DFT results

When Mo1 O6 W1 (Cmm2, orthorhombic) is calculated with MACE-MPA-0 (machine-learned potential) (remark: without LO-TO splitting), the highest phonon wavenumber at q = 0 (without LO–TO splitting) is 964 cm⁻¹.

When Ni2Se3O8 (C2/c) is calculated with PBE+U, the cell length a is 12.56 Å, the lattice parameter b is 5.292 Å, the c is 11.53 Å and the angle β between the conventional lattice vectors a and c is 100.5 deg.

We ran r²SCAN on Ba3 Cr1 Lu1 O6 (R$\bar{3}$c, rhombohedral) and found that its total magnetic moment per atom is 0.00 μB per atom.

We ran PBE on an ultrathin sheet of S1 Se1 Ti1 (remark: doubtful) and found that its WF is 5.51 eV.

When Au1 Fe1 Pd6 (P4/mmm, tetragonal) ((110)-plane biaxial strain: +1.5%) is calculated with PBE, the total magnetic moment per atom is 0.61 μB per atom.

We ran PBE+D3(BJ) on Br1 Ca1 Mg1 P1 (R3m, rhombohedral) and found that its directional harmonic mean hole mass ⟨1/m$_h$*⟩⁻¹ is 0.567 mₑ.

When S1 Se1 Sn2 (R$\bar{3}$m, rhombohedral) is calculated with PBEsol, the heat of formation is -0.45 eV/atom.

We ran r²SCAN on S7 Se1 Sn3 V1 (P3m1, trigonal) ((0001)-plane biaxial strain: +1%) and found that its DOS near E$_F$ (about ±0.4 eV) is 0.265 states/eV per atom, its spin polarisation in the vicinity of the Fermi level is 78.17 % and its maximum local spin moment is 1.465 μB.

We ran PBEsol on WPbO4 (Pnna) (on the lattice of WSnO4) and found that its mean distance to the closest neighbouring atom is 1.921 Å and its mean Pb-site bond distance (CN = 4) is 2.373 Å.

We ran WC on C3 N4 Ti7 (I4mm, tetragonal) ((001)-plane biaxial strain: +3%) and found that its DOS near E$_F$ (about ±0.4 eV) is 0.338 states/eV per atom.

We ran r2SCAN+rVV10 on L10 AuCu and found that its V/N is 14.4 Å^3/atom. Measurements on it find a volume of 14.39 Å³/atom (diffraction).

We ran PBE on TaSi2 (I4/mmm) and found that its DOS near E$_F$ (about ±0.2 eV) is 0.281 states/eV per atom and its mean Fermi speed is 7.590 10⁵ m/s.

We ran PBEsol on K2P4S7 (C2/c) and found that its heat of formation is -0.46 eV/atom.

When Fe1 Mn1 O6 Y2 (Fm$\bar{3}$m, cubic) is calculated with LDA, the total magnetic moment per atom is 0.70 μB per atom.

When CdTe5 (Pmna) is calculated with r2SCAN+D4, the DOS near E$_F$ (about ±0.4 eV) is 0.433 states/eV per atom.

We ran r²SCAN on Ga1 N2 Sc1 (R$\bar{3}$m, rhombohedral) and found that its V/N is 10.4 Å^3/atom.